Simulation summary

Formula & Space group & System & experiment & Method & Theoretical smallest direct gap [eV] \\
\hline
AsSbSeTe2 & - & two-dimensional structure & - & HSE06 & 1.071 \\
InBN2 & P-4m2 & - & - & GW (G0W0 from PBE) & 1.428 \\
In2Sc3N5 & Immm & - & - & PBE & 1.136 \\
tetragonal lead titanate & - & - & - & HSE06 & 4.081 \\
ordered InP0.5As0.5 & P-4m2 & - & - & PBE+SOC & 0.200 \\
SiGe5 & I-4m2 & at 3 GPa & - & HSE06@PBE & 0.942 \\
α-CsCl & Pm-3m & +1.5% biaxial strain in the (111) plane, other dimensions held & unstrained CsCl (Pm-3m): band gap 8.3 eV & revPBE & 5.506 \\
ordered Sn0.2Si0.8C & R3m & - & - & PBE & 2.610 \\